First-principles data

1. L10 FeNi (space group P4/mmm), (001) biaxial strain, ε = +0.5%: PBE lattice parameter along the a axis 2.527 Å, unit-cell edge length c 3.559 Å, density 8.369 g/cm^3, mean NN distance 2.522 Å, shortest Ni–X distance (X in the first shell) 2.522 Å, distance from Ni to its farthest first-shell neighbor 2.527 Å; vs experiment: unstrained FeNi (tetrataenite, P4/mmm): a = 2.533, c = 3.582 Å (X-ray diffraction), density = 8.275 g/cm³ (calculated from cell)
2. LaNO$_{2}$Ti (space group Pmma): r²SCAN lattice parameter along the a axis 5.618 Å, b-axis length 3.852 Å, unit-cell edge length c 5.680 Å, density 6.289 g/cm^3, mean NN distance 2.082 Å
3. N$_{8}$Nb$_{5}$Ta$_{2}$V (space group P3m1), under 12 GPa: r²SCAN lattice parameter along the a axis 3.083 Å, unit-cell edge length c 23.66 Å, density 8.435 g/cm^3, mean NN distance 1.930 Å, shortest V–X distance (X in the first shell) 1.824 Å, distance from V to its farthest first-shell neighbor 1.889 Å
4. Fe$_{2}$Pd (space group P$\bar{6}$m2): PBEsol lattice parameter along the a axis 2.632 Å
5. CsCl-type AlRu: PBEsol lattice parameter along the a axis 2.976 Å, density 8.069 g/cm^3, mean NN distance 2.577 Å; vs experiment: a = 2.992 Å (diffraction), density = 7.95 g/cm³ (B2)
6. CrMnSi$_{2}$ (space group P2$_{1}$): PBE lattice parameter along the a axis 4.577 Å, b-axis length 4.544 Å, unit-cell edge length c 4.585 Å, density 5.680 g/cm^3, mean NN distance 2.307 Å, lattice angle β of the conventional cell 90.54 °
7. Al$_{3}$La$_{3}$N$_{2}$O$_{6}$ (space group Cm), uniaxial strain ε = +3% along [010]: PBEsol lattice parameter along the a axis 12.05 Å, b-axis length 6.021 Å, unit-cell edge length c 7.112 Å, density 4.888 g/cm^3, mean NN distance 1.923 Å, shortest La–X distance (X in the first shell) 2.301 Å
8. Zn6MoWN8 (space group Pm), +1.5% biaxial strain in the (010) plane: r²SCAN lattice parameter along the a axis 5.390 Å, b-axis length 6.430 Å, unit-cell edge length c 5.724 Å, density 6.563 g/cm^3, mean NN distance 1.936 Å, shortest W–X distance (X in the first shell) 1.871 Å
9. BCa$_{3}$N$_{3}$ (space group P4/mmm): PBEsol lattice parameter along the a axis 3.525 Å, unit-cell edge length c 8.072 Å, density 2.865 g/cm^3, mean NN distance 1.895 Å, shortest N–X distance (X in the first shell) 1.353 Å, distance from N to its farthest first-shell neighbor 2.493 Å; vs experiment: a = 3.549, c = 8.214 Å (diffraction)
10. Mo$_{3}$W$_{4}$ (space group C2/m), uniaxial strain ε = +1.5% along [001]: PBEsol lattice parameter along the a axis 9.404 Å, b-axis length 4.425 Å, unit-cell edge length c 5.297 Å, density 15.50 g/cm^3, mean NN distance 2.714 Å, shortest W–X distance (X in the first shell) 2.713 Å
11. ReSTe (space group P$\bar{6}$m2), under 2 GPa: PBE+D3(BJ) lattice parameter along the a axis 3.281 Å, unit-cell edge length c 12.49 Å, density 9.863 g/cm^3, mean NN distance 2.549 Å, shortest Re–X distance (X in the first shell) 2.391 Å, distance from Re to its farthest first-shell neighbor 2.706 Å
12. TaNb6N7 (space group P-6m2), +1.2% biaxial strain in the (0001) plane: PBE lattice parameter along the a axis 2.994 Å, unit-cell edge length c 20.11 Å, density 8.893 g/cm^3, mean NN distance 2.246 Å, shortest Nb–X distance (X in the first shell) 2.246 Å, distance from Nb to its farthest first-shell neighbor 2.255 Å
13. PtSi$_{2}$Ti (space group Pmn2$_{1}$), (001) biaxial strain, ε = +2%: PBE lattice parameter along the a axis 3.639 Å, b-axis length 5.629 Å, unit-cell edge length c 6.205 Å, density 7.817 g/cm^3, mean NN distance 2.531 Å, shortest Si–X distance (X in the first shell) 2.508 Å
14. Ge$_{11}$Si$_{3}$ (space group Cm): r²SCAN lattice parameter along the a axis 13.17 Å, b-axis length 3.973 Å, unit-cell edge length c 11.91 Å, density 4.727 g/cm^3, mean NN distance 2.416 Å, lattice angle β of the conventional cell 95.76 °
15. Mn$_{2}$Ta Laves phase: PBEsol lattice parameter along the a axis 4.747 Å, unit-cell edge length c 7.794 Å, density 12.70 g/cm^3, mean NN distance 2.476 Å, shortest Ta–X distance (X in the first shell) 2.775 Å, distance from Ta to its farthest first-shell neighbor 2.920 Å; vs experiment: a = 4.858, c = 7.956 Å (MgZn2 type (C14))
16. LuO$_{9}$Ta$_{3}$ (space group P2$_{1}$/m), (100) biaxial strain, ε = -0.75%: r²SCAN lattice parameter along the a axis 5.232 Å, b-axis length 7.366 Å, unit-cell edge length c 8.168 Å, density 9.102 g/cm^3, mean NN distance 1.956 Å, shortest Lu–X distance (X in the first shell) 2.277 Å